Calculated properties

We ran HSE06 (on a learned potential's structures, which DFT didn't relax again where its forces were small, with any size correction from that potential's own relaxations, and in HSE06's lattice) on anatase titanium dioxide (ion: H, by: interstitial, directions: 1) and found that its hydrogen interstitial migration energy along the most favorable pathway (HSE06) is 0.52 eV.

We ran r2SCAN+rVV10 on an Ag interstitial (Agᵢ) in In₄SnSe₂S₆ (Cm, monoclinic) and found that its ΔV on adding one Ag atom is 20.3 Å³ and its change in the cell's net magnetic moment due to a single silver interstitial is 0.00 Bohr magnetons.

We ran DFT (LDA) on LaThNiN (lanthanum thorium nickel nitride) (Cmcm, orthorhombic) and found that its bulk elastic modulus is 110 GPa.

When YCoC (yttrium cobalt carbide) (P4₂/mmc, tetragonal) is calculated with DFT (r2SCAN), the shear modulus is 67 GPa and the elastic modulus (E) is 173 GPa.

When Be₁₉SiS₁₉ (P3, trigonal) is calculated with hybrid DFT (HSE06), the calculated electronic band gap is 1.17 eV.

When Ba2BiTaO6 (R-3) is calculated with hybrid DFT (HSE06), the calculated direct band gap is 3.62 eV and the calculated band gap in the presence of spin-orbit coupling is 2.97 eV. Experimentally, Ba2BiTaO6 (R-3) has a band gap of 3.2 eV (film, 40 nm, optical absorption).

When Pt2GeSi (Pmn21) is calculated with DFT (r2SCAN), the shear modulus is 66 GPa and the elastic modulus (E) is 176 GPa.

We ran DFT (PBEsol) on a (221) slab of L12 hafnium trialuminide and found that its work function Φ is 4.23 eV.

We ran r2SCAN+rVV10 on a (001) slab of NaBeAlTe₃ (sodium beryllium aluminum telluride) (C2/c, monoclinic) and found that its E_surf is 0.28 J/m^2.

We ran hybrid DFT (HSE06) on Ag₂HfO₃ (silver hafnium oxide) (P6₃/mcm, hexagonal) and found that its calculated direct band gap is 2.69 eV and its calculated band gap in the presence of spin-orbit coupling is 2.61 eV.

We ran DFT (PBEsol) on Ta₂WS₆ (tantalum tungsten sulfide) (P6₃/mcm, hexagonal) and found that its shear modulus is 31 GPa and its elastic modulus (E) is 76 GPa.

When SrAgSF (P4/nmm, tetragonal) is calculated with r2SCAN+rVV10, the enthalpy of formation is -2.30 eV/atom.

When the (111) surface of Li3InSb2 (I-42d) is calculated with r2SCAN+rVV10, the E_surf is 0.56 J/m^2.

We ran DFT (PBEsol) on the Rb-Y-Pt compound RbYPt₄ (R-3m, rhombohedral) and found that its surface energy γ of the lowest-energy face in its most stable termination is 0.27 J/m^2 and its work function ϕ of the energetically favoured termination of the easiest-to-form crystal face is 1.48 eV.

We ran DFT (r2SCAN) on KNb2CS2 (P-3m1) and found that its shear modulus is 65 GPa and its elastic modulus (E) is 163 GPa.

We ran DFT (r2SCAN) on pyrochlore scandium disilicate and found that its bulk elastic modulus is 267 GPa.

We ran r2SCAN+rVV10 on LiZn₂AlO₄ (lithium zinc aluminum oxide) (Pmn2₁, orthorhombic) and found that its shear modulus is 50 GPa and its elastic modulus (E) is 132 GPa.

We ran DFT (r2SCAN) on Mg₄TiMo₃O₁₂ (magnesium titanium molybdenum oxide) (Cm, monoclinic) and found that its enthalpy of formation is -2.66 eV/atom.

We ran DFT (r2SCAN) on Be31ZnC16 (I-43m) and found that its bulk elastic modulus is 204 GPa.

When the (20-25) surface of Sr2Pt6Si (R-3m) is calculated with DFT (r2SCAN), the E_surf is 1.20 J/m^2.

When ThMn12-type YFe12 (I4/mmm) is calculated with DFT (r2SCAN), the theoretical density is 7.35 g cm⁻³, the energy relative to competing phases is 33 meV/atom, the E_coh is 4.60 eV/atom and the DOS(E_F) is 0.63 per eV per atom.

We ran hybrid DFT (HSE06) on nitric acid monohydrate (R3, rhombohedral) and found that its calculated direct band gap is 5.89 eV.

When the Ti-Mo-Al compound Ti₂Mo₃Al (P-3m1, trigonal) is calculated with DFT (r2SCAN) (remark: the magnetic order is undecided), the maximum local magnetic moment is 0.17 Bohr magnetons, the saturation magnetisation μ_0M_s is 0.10 T, the Fermi-level spin polarization magnitude is 0.00 % and the E(lowest non-FM order) − E(FM) is 1 meV per magnetic atom.

We ran r2SCAN+rVV10 on Ca3In4O9 (C2/m) and found that its cell volume per atom is 12.8 Å³ per atom.